Calculated properties

Crystal & Symmetry & experiment & Method & Volume [Å³/atom] \\
\hline
HfZr2S3Se3 & Cm & - & rev-vdW-DF2 & 23.6 \\
Hf8Ti4Os3Ru & I4/mmm, No. 139 & - & BEEF-vdW & 18.6 \\
TiRu2NiSi2 & P4mm & - & PBEsol & 12.6 \\
Mg2CdZn2Se5 & R3m, No. 160 & - & r²SCAN & 25.3 \\
Ti6In2N & P-3m1, No. 164 & - & r²SCAN+D3(BJ)-ATM & 16.0 \\
Zr6MnSnPb & P-6, No. 174 & - & HISS & 21.7 \\
RbAgS3 & C2/c, No. 15 & - & r²SCAN & 27.2 \\
Hf2Ta2CN3 & P-3m1, No. 164 & - & PET-OMat-S (machine-learned potential) & 11.3 \\
Ca3Mg6SbP2As3 & P31m, No. 157 & - & PBEsol & 23.1 \\
Ta4Nb2Mo & Cmmm & - & PET-MAD-S 1.6 (machine-learned potential) & 18.0 \\
Cu2SiSeTe2 & Cmc21, No. 36 & - & r²SCAN & 24.1 \\
Ti2Se & C2/m, No. 12 & Ti2Se (Pnnm): volume = 16.46 Å³/atom (diffraction) & PET-OMat-S (machine-learned potential) & 18.3 \\
Fe2Pd8Pt & C2/m & - & r²SCAN & 14.6 \\
KTlCl4 & I41/a, No. 88 & volume = 30.33 Å³/atom (diffraction) & r²SCAN & 30.6 \\
V4Se3S & Pm, No. 6 & - & r²SCAN & 15.4 \\
SrCaSb2O2Se3 & Cm & - & SevenNet-l3i5 (machine-learned potential) & 24.1 \\
Y4ZnGa3 & Imm2 & - & MACE-MPA-0 (machine-learned potential) & 24.2 \\
BaPbTa2O6 & P4/mmm, No. 123 & - & r²SCAN & 13.6 \\
Cs2SnHgBr6 & R-3, No. 148 & - & PBEsol & 35.7 \\
Ag2Cu5 & R-3m, No. 166 & - & PET-OMat-S (machine-learned potential) & 13.7 \\
La4CSe3 & P2/c, No. 13 & - & r²SCAN & 26.9 \\
K3Mg2ZnAs3O12 & C2, No. 5 & - & r²SCAN & 17.4 \\
RuFeRhGa & F-43m, No. 216 & - & PBEsol & 13.1 \\
PbSn2Te3 & Immm, No. 71 & - & PBEsol & 31.9 \\